Cs2O6IBr [Cm] was studied in PBE0@PBE, where its calculated smallest direct gap equals 5.184 eV.

Within GW (G0W0@PBEsol), rutile GeO₂ (biaxially strained by +1.5% in the (001) plane) is found to have a calculated smallest direct gap of 2.941 eV. When unstrained GeO2 (rutile, P42/mnm) is measured, the band gap is 4.68 eV (10 K, optical absorption).

Within HSE06@PBE, W₂MoO₉ [Cmmm, No. 65] (strained +2.25% in shear between [001] and [010]) is found to have a calculated smallest direct gap of 2.603 eV.

Within PBEsol, cubic perovskite PbTiO₃ (initial space group: Pm-3m) is found to have a calculated smallest direct gap of 1.560 eV.